compound & space group & expt. & theory & remark & calculated band gap [eV] \\
\hline
cubic cesium zirconium iodide & - & - & HSE06 & - & 2.69 \\
CsIO3 & R3m & band gap = 4.2 eV (powder) & HSE06 & - & 4.11 \\
PdGeS3 & No. 12 & - & DD-r²SCANH with spin-orbit coupling & - & 3.17 \\
calciotantite (CaTa4O11) & - & band gap = 4.5 eV (optical transmission) & DD-r²SCANH with spin-orbit coupling & - & 5.66 \\
ErScO3 & Pnma & - & HSE06 & 4f levels left out & 6.39 \\
NaI·2H2O & No. 2 & - & r²SCAN+rVV10 & - & 4.31 \\
S4O11 & No. 1 & - & HSE06 & - & 6.59 \\
SiAs (silicon arsenide) & No. 194 & SiAs (C2/m): band gap = 1.45 eV (powder, diffuse reflectance) & DD-r²SCANH with spin-orbit coupling & - & 0.96 \\
Cd3SCl4 & No. 160 & - & HSE06 & - & 2.97 \\
Rh2Be & I4/mmm & - & r²SCAN & - & 0.00 \\
CaZrN2 & I41/amd & - & HSE06 & - & 0.94 \\
Sr2CoH6I & No. 160 & - & HSE06 & - & 4.36 \\
columbite iridium oxide & - & IrO2 (rutile, P42/mnm): band gap = 0 eV (metallic, no gap) & r²SCAN & - & 0.00 \\
shandite-type Pd3Pb2S2 & - & - & r²SCAN & - & 0.00 \\
BeGa2Te4 & I-4 & - & HSE06 & - & 1.58 \\
RbB2F7 & No. 5 & - & HSE06 & - & 10.58 \\